Crystal & Symmetry & System & Method & Remark & Result & observed \\
\hline
Si4GeSn3 & Pmm2 & +1.6% biaxial strain in the (010) plane, other dimensions held & vdW-DF3-opt1 & - & D(E) averaged from about 0.2 eV below to about 0.2 eV above E$_F$ 0.044 states/eV per atom & - \\
trigonal Mg3 S5 Se1 Zn3 & No. 156 & - & DFT (LDA) & - & orientationally averaged effective hole mass (harmonic average) 0.411 m_e & - \\
rhombohedral S4 Te1 Zn5 & No. 160 & - & DFT-PBEsol & - & B$_0$ 70 GPa & - \\
NaLi2S9 & Imm2 & - & PBEsol+D3(BJ) & - & D(E) averaged from about 0.4 eV below to about 0.4 eV above E$_F$ 0.190 states/eV per atom & - \\
rhombohedral Br6 Sn1 Zr1 & No. 148 & - & HSEsol & - & softest optical mode frequency at q = 0 (negative if unstable) 35.61 cm^-1 & - \\
Sr4SbTe2Cl & I4/mmm & +1.2% biaxial strain in the (100) plane & DFT-PBEsol & - & cell volume per atom 35.6 Å^3/atom & - \\
orthorhombic osmium tetraphosphide & No. 20 & - & DFT-PBEsol & without LO-TO splitting & highest Γ-point phonon frequency 536 cm^-1 & - \\
tetragonal Lu1 O8 Sc1 V2 & No. 119 & - & HISS & - & cell volume per atom 12.1 Å^3/atom & - \\
W4C2SiGe & P-6m2 & - & DFT (r2SCAN) & - & cell volume per atom 13.1 Å^3/atom & - \\
tetragonal Hf1 P2 Ta3 & No. 107 & - & DFT-PBEsol & - & ρλ figure of merit for c-axis transport 12.40 10⁻¹⁶ Ω m² & - \\
orthorhombic Bi1 Cs1 Li4 Rb1 Sb1 & No. 25 & at 2 GPa & GW (G0W0@HSE06) & - & calculated lowest direct bandgap 1.768 eV & - \\
monoclinic Hg1 I3 Sb1 Zn2 & No. 6 & - & TASK & - & CBM effective mass 0.19 m_e & - \\
monoclinic Ag1 Hf1 & No. 11 & at the lattice parameters of HfPd & DFT-PBEsol & doubtful: it relaxed to a cell whose proportions differ from the given one's by over 8% & D(E) averaged from about 0.2 eV below to about 0.2 eV above E$_F$ 0.951 states/eV per atom; average band velocity magnitude at E$_F$ 2.707 10⁵ m/s; direction-averaged Drude plasma frequency 3.730 eV; bulk resistivity × MFP, directional mean 13.19 10⁻¹⁶ Ω m² & - \\
orthorhombic C1 N4 Si2 & No. 41 & +2.25% [001]/[100] shear strain & DFT (r2SCAN) & - & static dielectric constant κ 6.3 & - \\
orthorhombic Ge1 Si4 Sn1 & No. 44 & at 1 GPa & PET-OMat-S (machine-learned potential) & - & lattice thermal conductivity at 300 K, averaged over x, y and z 42.77 W m⁻¹ K⁻¹; average lattice thermal conductivity of the isotopically pure crystal at 300 K 47.84 W m⁻¹ K⁻¹ & - \\
orthorhombic Ag1 Bi1 F2 S1 & No. 63 & - & GW (G0W0@r2SCAN) & - & calculated band gap E$_g$ 3.70 eV & - \\
monoclinic Co3 Fe8 Ni1 & No. 12 & - & hybrid DFT (HSE06) & - & cell volume per atom 12.0 Å^3/atom & - \\
tetragonal Ba1 Ge2 Pd1 Si1 & No. 107 & biaxial ε$_∥$ = +2%, (100) plane & MS0 & - & cell volume per atom 21.2 Å^3/atom & - \\
LaHfPt2Ge2 & P-3m1 & - & DFT (r2SCAN) & - & D(E) averaged from about 0.2 eV below to about 0.2 eV above E$_F$ 0.427 states/eV per atom; direction-averaged Drude plasma frequency 3.675 eV; ω$_p$ (basal plane) 3.412 eV; intraband plasma frequency ω$_p$ (E ∥ c) 4.151 eV; bulk resistivity × MFP, directional mean 19.95 10⁻¹⁶ Ω m²; ρλ figure of merit for basal-plane transport 22.27 10⁻¹⁶ Ω m² & - \\
Sc3Y2N5 & Immm & - & HSEsol & - & calculated band gap E$_g$ 0.83 eV & - \\
rock-salt ZnS & Fm-3m & - & v2-sregTM & doubtful: so small a gap may close between the k-points & calculated band gap E$_g$ 0.03 eV & ZnS (β, F-43m): band gap 3.54 eV (300 K) \\
monoclinic magnesium molybdate & No. 15 & - & HSE06+BSE & - & binding energy E$_b$ of the lowest-energy direct exciton 1.293 eV; first bright exciton energy E$_X$ 3.499 eV; RI at 589 nm (incl. excitons) 2.147 & MgMoO4 (C2/m): refractive index 1.82 (powder, at 589 nm, least principal value, grain immersion in white light) \\
cubic C1 Ga1 Lu3 & No. 221 & - & DFT (r2SCAN) & without LO-TO splitting & highest Γ-point phonon frequency 419 cm^-1 & - \\
tetragonal Ag2 Cd1 Se4 Sn1 & No. 121 & biaxial ε$_∥$ = +4.5%, (110) plane & hybrid DFT (HSE06) & - & calculated lowest direct bandgap 0.577 eV; strain energy 25.54 meV per atom; half-trace of the in-plane stress tensor (compression negative) 3.216 GPa & - \\
In2SeS & P2/m & - & hybrid DFT (HSE06) & - & softest optical mode frequency at q = 0 (negative if unstable) 38.59 cm^-1 & - \\
tetragonal Cu2 Mg3 Tl1 & No. 123 & - & DFT-PBEsol & - & cell volume per atom 18.0 Å^3/atom & - \\
ScAgGa2 & P4/mmm & - & MACE-MPA-0 (machine-learned potential) & - & B$_0$ 77 GPa & - \\
trigonal C1 N2 O2 Y2 & No. 164 & biaxial ε$_∥$ = +3%, (0001) plane & DFT (LDA) & - & calculated lowest direct bandgap 3.507 eV & - \\
Fr2Au2SeS & Amm2 & - & DFT (r2SCAN) & - & mean electronic dielectric constant ε$_∞$ 4.228; directionally averaged long-wavelength refractive index 2.056 & - \\
rhombohedral lithium indium diselenide & No. 166 & - & PBEsol on HSE06 bands + SOC & - & electron mobility averaged over all directions at 300 K 73.97 cm²/Vs; μ$_e$,ab (300 K) 79.29 cm²/Vs; μ$_e$,∥c (300 K) 63.33 cm²/Vs; μ$_h$ (300 K, directional average) 12.57 cm²/Vs; hole mobility within the (001) plane at 300 K 15.91 cm²/Vs; hole mobility μ$_h$ along [001] at 300 K 5.894 cm²/Vs & LiInSe2 (orthorhombic, Pna21): electron mobility 137 cm²/(V s) \\
rhombohedral Br6 K2 Lu1 Rb1 & No. 146 & - & vdW-DF2 & doubtful & orientationally averaged effective hole mass (harmonic average) 6.340 m_e & - \\
Ca4Nb2O9 & P63/m & - & hybrid DFT (HSE06) & - & calculated lowest direct bandgap 5.739 eV & - \\